First-principles data

compound & space group & case & theory & atomic volume [Å^3/atom] & experiment \\
\hline
Mo2SeTe3 & Pm & +1.5% uniaxial strain along [100] & rVV10 & 26 & - \\
tetragonal GaScLi$_{2}$Se$_{4}$ & No. 82 & - & vdW-DF3-opt1 & 24 & - \\
kesterite-type SnZnCu$_{2}$Se$_{4}$ & - & biaxially strained by +0.5% in the (100) plane & DFT-HSE06 & 24 & unstrained SnZnCu2Se4 (I-42m): volume = 22.93 Å³/atom (diffraction) \\
trigonal Zn$_{2}$NaRbP$_{2}$ & No. 164 & - & PBEsol+D3 & 22 & - \\
YAl2Ga2 & I4/mmm & - & DFT-PBEsol & 19 & - \\
BaSr2CaO4 & Cmmm & - & MS2 & 17 & - \\
K2Li2TiSe4 & C222 & - & AM05 & 27 & - \\
hexagonal TiWGe$_{2}$ & No. 187 & - & DFT-PBEsol & 16 & - \\
rhombohedral Ir & No. 166 & - & DFT-r2SCAN & 14 & Ir (Fm-3m): volume = 14.15 Å³/atom (diffraction) \\
orthorhombic GeS$_{2}$ & No. 72 & - & r2SCAN+D3(BJ) & 26 & GeS2 (I-42d): volume = 22.88 Å³/atom (diffraction) \\
monoclinic TlAsF$_{4}$ & No. 5 & - & vdW-DF3-opt2 & 19 & - \\
monoclinic ZrSnNa$_{2}$Se$_{4}$ & No. 10 & - & DFT (LDA) & 24 & - \\
trigonal SnHf$_{2}$S$_{4}$Se$_{2}$ & No. 164 & - & r2SCAN+D3(BJ)-ATM & 24 & - \\
hexagonal PbO & No. 194 & - & optB88-vdW & 18 & PbO (P4/nmm): volume = 19.68 Å³/atom (77 K, diffraction) \\
trigonal WTa$_{5}$CN$_{5}$ & No. 156 & - & SevenNet-0 (machine-learned potential) & 11 & - \\
cubic SnZr$_{6}$Si & No. 200 & - & DFT-HSE06 & 21 & - \\
hexagonal SnPtLa & No. 187 & biaxially strained by -1.2% in the (11$\bar{2}$0) plane & rMS-RPBEl & 25 & unstrained SnPtLa (Pnma): volume = 23.63 Å³/atom (diffraction) \\
ZnHfN2 & P3m1 & - & DFT-r2SCAN & 12 & - \\
orthorhombic Pd$_{2}$Pt & No. 63 & uniaxially strained by -4.5% along [001] & EAM (force field) & 15 & - \\
HfTa2Nb3N6 & P-6m2 & - & optB86b-vdW & 11 & - \\
tetragonal PtTa$_{4}$ & No. 87 & - & r2SCAN+SOC & 17 & - \\
monoclinic TiSrBaTe$_{4}$ & No. 11 & - & DFT-HSE06 & 37 & - \\
monoclinic Pb$_{2}$TeBr$_{2}$ & No. 12 & - & optB88-vdW & 37 & - \\
CuAu-ordered GaInSb$_{2}$ & - & - & r2SCAN+rVV10 & 31 & - \\
tetragonal Ru$_{2}$LaGeP & No. 107 & biaxially strained by +1% in the (001) plane & DFT-PBEsol & 18 & - \\
orthorhombic BeCdSSe & No. 31 & biaxially strained by +2.4% in the (001) plane & DFT-r2SCAN & 22 & - \\
SrIn2O4 & C2 & - & DFT-r2SCAN & 15 & SrIn2O4 (Pnma): volume = 13.10 Å³/atom (diffraction) \\
orthorhombic CdZnLa$_{2}$ & No. 25 & - & DFT-PBEsol & 26 & - \\
orthorhombic BiCdSrK$_{2}$Sb & No. 24 & - & SevenNet-l3i5 (machine-learned potential) & 38 & - \\
HfSiO4 & I41/amd & - & PBEsol+SOC & 11 & volume = 10.73 Å³/atom (diffraction) \\
HfTiNbN3 & I4mm & - & SG4 & 10 & - \\
trigonal Cd$_{6}$S$_{2}$SeTe$_{3}$ & No. 156 & - & r2SCAN+D3(BJ) & 30 & - \\